Q: What does PBEsol give for N incorporated on the C sublattice (N(C)) in hexagonal VNbC₂ (P6̄m2) (site fraction 1/18)?
A: The density of states within about 0.4 eV of the Fermi level is 0.791 states/eV per atom, the spin polarisation near the Fermi level is 0.08 % and the largest spin moment on one atom is 0.157 μB.

Q: What does rev-vdW-DF2 give for an isolated sheet of monoclinic W₂MoReS₈ (Pm) (1 layer thick)?
A: The cleavage energy is 0.5 J/m².

Task: estimate the HSE06@PBE result for monoclinic CsGeBr₂Cl (Cm).
Answer: theoretical smallest direct gap 1.901 eV

Task: estimate the PBEsol result for tetragonal KAg₂AsO₄ (I4̄2m).
Answer: volume 15 Å³ per atom
Experimentally, KAg2AsO4 (I-42m) has a volume of 15.42 Å³/atom (293 K, diffraction).

Q: What does PBEsol give for orthorhombic K₃AuSi₃Ge (Pmn2₁)?
A: The volume is 29 Å³ per atom.

Task: estimate the PET-MAD-S 1.6 (machine-learned potential) result for neutral antisite Si on the Ge sublattice (SiGe) in cubic Si₄GeC₃ (P4̄3m) (32-atom supercell, referenced to the pure elements).
Answer: defect formation energy -0.2 eV

Q: What does r2SCAN+rVV10 give for orthorhombic KCNS(010) (13.1 Å thick film)?
A: The theoretical band gap is 4.6 eV.

Task: estimate the PBEsol result for a neutral Cd vacancy defect (VCd) in wurtzite CdSe (P6₃mc) (36-atom supercell, Cd-rich conditions).
Answer: defect formation energy 3.3 eV

Task: estimate the PBE+D3(BJ) result for an isolated sheet of monoclinic BiSb₃STe₅ (Cm) (1 layer thick) (remark: doubtful).
Answer: electron affinity 4.0 eV

Task: estimate the PBEsol result for a neutral In vacancy defect (VIn) in tetragonal InGaAl₂N₄ (P4̄2m) (32 atoms per supercell).
Answer: theoretical widest gap near the Fermi level 1.192 eV

Task: estimate the HSE06@PBE result for an isolated sheet of rhombohedral Al₂SeS (R3m) (2-layer stack).
Answer: theoretical band gap 2.5 eV

Q: What does HSE06 give for trigonal Pb₂MgSeTe₂ (P3m1)?
A: The theoretical widest gap near the Fermi level is 0.781 eV and the theoretical gap between filled and empty levels is 0.781 eV.

Task: estimate the vdW-DF-cx result for an isolated sheet of rhombohedral YCl (R3̄m) (1 layer thick).
Answer: density of states within about 0.2 eV of the Fermi level 1.802 states/eV per atom

Task: estimate the LDA result for a (001) surface slab of AlTaO₄ (thickness of about 10 Å, with substitution of the outermost O by Te).
Answer: theoretical band gap 0.2 eV

Q: What does r2SCAN give for the (0001) surface of MnCu2 (P-3m1) (12.5 Å film) (remark: doubtful)?
A: The density of states within about 0.2 eV of the Fermi level is 1.079 states/eV per atom.

Task: estimate the LDA result for B substituting for C (site 1 of 2) in HfTa2C3 (Immm) (under -1.5% of biaxial strain in the (001) plane ({110} on the underlying cubic axes), 1 in 15).
Answer: density of states within about 0.4 eV of the Fermi level 0.267 states/eV per atom

Q: What does r2SCAN give for Pb substituting for Sc in ScTiN2 (P4/mmm) (1 in 8)?
A: The lattice constant a is 3.118 Å, the lattice constant c is 4.387 Å, the mean distance from the doped site to its 6 nearest neighbours is 2.260 Å and the change in volume per atom is 2.454 %.

Q: What does PBE give for C incorporated on the N sublattice (CN) (next to 1 Ga and 3 In) in trigonal InGa₃Al₂N₆ (P3m1) (doped with 16.7% carbon) (remark: doubtful)?
A: The net spin moment of the cell is 0.210 μB and the largest spin moment on one atom is 0.103 μB.

Task: estimate the PBE+D3 result for rhombohedral MgZnO₂(101̄0) (R3̄m) (3.5 Å thick film).
Answer: electron affinity 4.2 eV

Task: estimate the PBE result for trigonal In₂AlSb₃(112̄0) (P3m1) (9.1 Å thick film).
Answer: electron affinity 3.7 eV

Q: What does rev-vdW-DF2 give for monoclinic ScInN₂(100) (C2/m) (14.5 Å thick film) (remark: doubtful: it includes the strain energy of another functional's geometry)?
A: The surface energy is 2.2 J/m².

Q: What does PBEsol give for a neutral Si vacancy defect (VSi) in α-MoSi₂ (27 atoms per supercell)?
A: The mean outward shift of the defect site's first shell of neighbours is 0.006 Å and the largest shift of a host atom is 0.102 Å.

Task: estimate the MEAM (force field) result for Mg5Al3 (Amm2).
Answer: bulk modulus 47 GPa

Task: estimate the RPBE+D3(BJ) result for the (110) surface of CsCl-type CsI (Pm-3m) (12.7 Å film).
Answer: ionization potential 4.9 eV
When CsI (Pm-3m) is measured, the ionisation energy is 6.4 eV (photoemission threshold).